Calculated properties

r²SCAN gives the (112) facet of orthorhombic Ca2In (#62) a workfunction of 3.0 eV.
r²SCAN predicts that cubic MnCo3 (#225) has a calculated density of 8.36 g/cc, an energy above the convex hull of competing phases of 18 meV per atom, an atomisation energy per atom of 4.45 eV per atom and a DOS at EF of 0.65 per eV per atom.
spin-polarised G0W0 from HSE06 predicts that Cu3InO6 (Cmmm) has a height of the lowest empty d state above the conduction band bottom from one-shot GW on top of HSE06 of 0.00 eV.
r²SCAN predicts that the (331) facet of cubic PaPd2Sn (#225) has a workfunction of 3.9 eV.
r²SCAN predicts that monoclinic InNbO4 (#13) has a volume per atom of 12 A^3/atom. When InNbO4 (P2/c) is measured, the volume is 11.96 Å³/atom (diffraction).
HSE06, with r²SCAN's spin-orbit correction predicts that rhombohedral ScIn3S6 (#146) has a computed band gap Eg in the photovoltaic cell of 2.37 eV.
r²SCAN predicts that the (112) surface of Li2AgAsS4 (I-42m) has a surface formation energy of 0.4 J/m².
r²SCAN gives the (111) facet of orthorhombic Sr4CoSbO8 (#65) a surface formation energy of 1.0 J/m².
HSE gives tetragonal Ga2GeS (#122) a computed minimum direct energy gap of 1.57 eV.
G0W0 from r²SCAN (with r²SCAN's spin-orbit coupling added) gives monoclinic Ca2CdAs2 (#8) a computed direct bandgap Eg,dir (G0W0 with SOC) of 1.60 eV and a lowest direct bandgap relative to the fundamental bandgap (one-shot GW with spin-orbit interaction) of 0.00 eV.
r²SCAN+U gives orthorhombic BaFe2O4 (#36) a net magnetic moment per magnetic atom with unconstrained spin directions of 0.00 μ_B.
r²SCAN+U+rVV10 gives Ni3Fe2(SeO3)6·2H2O (P-1) a volume per atom of 12 A^3/atom.